DFT results

According to r²SCAN+D3(BJ), GeSn2N4 in P21/m (remark: doubtful: it includes the strain energy of another functional's geometry) has a ΔE$_f$ of 0.08 eV/atom.
As measured, CrSb (P63/mmc) has a formation enthalpy of -5.999 kJ/mol (powder, 298 K, high-temperature direct synthesis calorimetry). At the PBE level, NiAs-type CrSb (remark: doubtful: it includes the strain energy of another functional's geometry) shows a ΔE$_f$ of 0.12 eV/atom.
At the PBE level, orthorhombic W$_3$V$_2$ZrSi$_3$ in Amm2 (remark: doubtful: it includes the strain energy of another functional's geometry) shows a ΔE$_f$ of -0.32 eV/atom.
According to r²SCAN, CdSn3O4 in Amm2 (remark: doubtful: it includes the strain energy of another functional's geometry) has a ΔE$_f$ of -1.31 eV/atom.